Compound; Space group; Case; Theory; Remark; Result; measured
CsCoCl4; P4/mmm, #123; -; r²SCAN+U+rVV10; -; net magnetic moment 0.3 μB/atom; -
Na3Li4Cu2Cl11; P-1, #2; compare: mixture; RPBE against the same mixture; -; energy in RPBE above the mixture of its competing phases 25 meV per atom; -
rock-salt ScN; Fm-3m; -; the RPA on formation and cohesion (on PBE's orbitals); -; "formation energy by the RPA -2.07 eV per atom; cohesive energy by the RPA 6.30 eV per atom"; formation enthalpy -75 kcal/mol, or -1.63 eV/atom (298 K), cohesive energy 6.7 eV per atom (rock-salt)
Mn2(SO4)3; P1, #1; -; r²SCAN+U; -; theoretical band gap 1.1 eV; -
Li2EuTe2; P-3m1; -; DFT-PBE; -; "density 4.98 g/cm³; energy above competing phases 7 meV/atom; cohesive energy 3.30 eV/atom"; -
Li2SiO3; C2/m, #12; -; DFT-PBE; -; formation energy -2.4 eV/atom; Li2SiO3 (amorphous): formation enthalpy -376.7 kcal/mol (298 K, glass)
KC8Br; Cmmm; -; r²SCAN+rVV10; -; volume 14 Å³/atom; -
CaMn2Al2; Immm, #71; -; DFT (r2SCAN); -; "largest atomic moment 3.89 μB; magnetisation 0.00 T; size of the spin polarisation at Fermi level 0.0 %; lead of parallel spins over the best other order -114.4 meV per magnetic atom"; -
NaLi2GaP2; Pmc21, #26; -; r²SCAN+rVV10; -; formation energy -0.6 eV/atom; -
UNpWB6; Pbam, #55; -; DFT (r2SCAN); -; net magnetic moment 0.0 μB/atom; -
Sr2TiGeN4; P4mm; -; hybrid DFT (HSE06); -; "theoretical least direct gap 1.59 eV; density 5.16 g/cm³; energy above competing phases 153 meV/atom"; -
CsLuS2; R-3m, #166; -; DFT (r2SCAN); -; theoretical band gap 2.4 eV; -
Fr2Zn3S4; Ibam, #72; -; hybrid DFT (HSE06); -; net magnetic moment 0.0 μB/atom; -
BaSc2Si2O8; R-3; -; DFT (r2SCAN); -; net magnetic moment 0.0 μB/atom; -
GaGeAsSe; P-3m1, #164; -; r²SCAN+rVV10; -; volume 24 Å³/atom; -
RbNiCrF6; F-43m; -; DFT-PBE; -; "density 4.02 g/cm³; cohesive energy 4.19 eV/atom"; -
Ca2PtAu; Fm-3m, #225; compare: structure; DFT-PBEsol; -; "volume in PBEsol 21.44 Å³ per atom; formation energy in PBEsol -0.785 eV per atom"; -
BiCuTeBr2; P-3m1, #164; -; HSEsol; -; theoretical band gap 1.6 eV; -
NaLu2HF6; C2/m, #12; -; hybrid DFT (HSE06); -; theoretical band gap 6.4 eV; -
Ba2CuTcO6; Fm-3m, #225; -; DFT (r2SCAN); the magnetic order is undecided; "largest atomic moment 0.37 μB; magnetisation 0.00 T; size of the spin polarisation at Fermi level 100 %; lead of parallel spins over the best other order -2 meV per magnetic atom"; -
Cs2RbI3; C2/m, #12; -; HSEsol; -; "theoretical least direct gap 4.82 eV; theoretical band gap with spin-orbit coupling 4.48 eV; density 3.76 g/cm³; energy above competing phases 2 meV/atom"; -
NiAs-type TiTe; P63/mmc, #194; spin-paired calculation; DFT (r2SCAN); -; "density 6.83 g/cm³; cohesive energy 4.16 eV/atom; states at Fermi level 0.81 per eV per atom"; -
Heusler Ni2TiGa; Fm-3m; -; DFT-PBE; -; volume 13 Å³/atom; volume 12.71 Å³/atom (diffraction)
LuAsOBr; P-3m1, #164; -; r²SCAN with spin-orbit coupling; -; "spin splitting at the valence edge in r2SCAN 0.000 meV; Rashba coefficient of the valence edge in r2SCAN 0.00 eV Å; spin splitting at the conduction edge in r2SCAN 0.000 meV; Rashba coefficient of the conduction edge in r2SCAN 0.00 eV Å; valley splitting of the valence edge in r2SCAN 0.000 meV"; -
LiAlS2; Pna21; start: r²SCAN; GW (G0W0@r²SCAN); -; theoretical band gap 6.3 eV; -
CoS2; Pa-3; -; DFT (r2SCAN); -; formation energy -0.5 eV/atom; formation enthalpy -153.1 kJ/mol (298 K)
CsLi2Sb; Fm-3m, #225; -; DFT (r2SCAN); -; volume 28 Å³/atom; -
NaNiZr2F11; C2/m; -; r²SCAN+U; -; "density 3.72 g/cm³; energy above competing phases 8 meV/atom"; -
Cs3Sb7; Cm, #8; -; HSEsol; -; formation energy -0.3 eV/atom; -
KFeIO6; P312; -; DFT (r2SCAN); the magnetic order is undecided; "largest atomic moment 1.67 μB; magnetisation 0.18 T; lead of parallel spins over the best other order 0.0 meV per magnetic atom"; -
NaSi2O4(OH); Cc, #9; -; DFT (r2SCAN); -; net magnetic moment 0.0 μB/atom; -
BaBr2·2H2O; C2/c, #15; -; hybrid DFT (HSE06); -; theoretical band gap 5.7 eV; -